Simulation summary

AgCrS2 (silver chromium disulfide) in R3m, (11-20) surface, 5.2 Å film by DFT-PBE (remark: doubtful: it includes the strain energy of another functional's geometry) -> surface energy per unit area 0.70 J m-2
BrClTi(100) slab in P4/nmm, 11.5 Å film by DFT-PBE -> ionisation energy 4.42 eV
NiAl3 (nickel trialuminide) in Cmmm by DFT-PBEsol -> near-Fermi-level density of states (DOS, window half-width ≈ 0.4 eV) 0.417 states/eV per atom
InN2Sc in Pmm2, point defect Pb_In (site 1 of 3), 1 in 6 by PET-MAD-S 1.6 (machine-learned potential) -> substitution energy 2.05 eV
AgAuCuSn(11-20) slab in P3m1, 6.3 Å film by DFT (r2SCAN) (remark: doubtful: the k-mesh, or the interpolation on it, may be too coarse) -> near-Fermi-level density of states (DOS, window half-width ≈ 0.2 eV) 0.341 states/eV per atom
RhTe2 (rhodium ditelluride) in Pa-3 by DFT (r2SCAN) -> near-Fermi-level density of states (DOS, window half-width ≈ 0.4 eV) 0.616 states/eV per atom
monoclinic trinickel tetraselenide by DFT (r2SCAN) -> cell parameter a 12.07 Å, b 3.626 Å, unit-cell parameter c 6.145 Å; vs experiment: a = 12.15 Å (powder, diffraction, on the paper's own axes)
Y2Sc2InN5 in R3m, Hg substituting for In, 1 in 4 by SevenNet-l3i5 (machine-learned potential) -> substitution energy 2.42 eV
rock-salt scandium nitride(001) slab, 4.5 Å film by DFT-PBE -> ionisation energy 3.35 eV
Al3GaN4 in P-43m by DFT (r2SCAN) -> speed of sound (shear waves, polycrystal) 5.556 km s⁻¹, θD from elastic constants 834.3 K
CoGeNiSi(010) slab in Pmn2_1, 5.3 Å film by DFT-PBE (remark: doubtful: it includes the strain energy of another functional's geometry) -> surface energy per unit area 1.90 J m-2
TaW in Pm-3m by DFT-PBE -> near-Fermi-level density of states (DOS, window half-width ≈ 0.4 eV) 0.729 states/eV per atom
N6NbTa5(10-10) slab in P-62m, 4.5 Å film by DFT (r2SCAN) -> near-Fermi-level density of states (DOS, window half-width ≈ 0.2 eV) 0.843 states/eV per atom
Hf2Se3Te3Zr in Cm, sheet, 2 layers by DFT-PBE -> near-Fermi-level density of states (DOS, window half-width ≈ 0.2 eV) 0.175 states/eV per atom
BaS2 (barium disulfide) in Cmcm, (001) surface, 6.0 Å film by RPBE (remark: doubtful: it includes the strain energy of another functional's geometry) -> surface energy per unit area 0.21 J m-2
Li2ClBr in P4/mmm, (110) surface, 16.0 Å film by MACE-MPA-0 (machine-learned potential) -> surface energy per unit area 0.12 J m-2
Cs3K in Fm-3m by SCAN -> mean atomic volume 106.9 Å3/atom
CuLuS3Sr in Cmcm by DFT-PBEsol -> cell parameter a 3.843 Å, b 12.81 Å, unit-cell parameter c 9.877 Å; vs experiment: a = 3.911, b = 12.95, c = 10.021 Å (298 K, diffraction, on the paper's own axes)
ZrO2 (zirconium dioxide), (101) film, about 15 Å thick by DFT-PBE -> ionisation energy 6.90 eV
C3Si5 in P-43m by DFT-PBEsol -> Γ-point frequency of the computational cell's topmost phonon branch 666.5 1/cm
C6NbTa3W2 in P-62m by DFT-PBEsol -> E_f -0.23 eV atom⁻¹
Mo4S6SeTe, sheet by DFT-PBEsol -> E_f -0.85 eV atom⁻¹
In2AlP3 in P-3m1, neutral In vacancy, 24-atom cell by DFT-PBE -> average nearest-neighbor outward relaxation at the defect site 0.061 Å, displacement d_max of the most displaced host atom 0.095 Å
Ni2GaAl2 in P3m1, (11-20) surface, 8.0 Å film by DFT-PBEsol -> workfunction 4.78 eV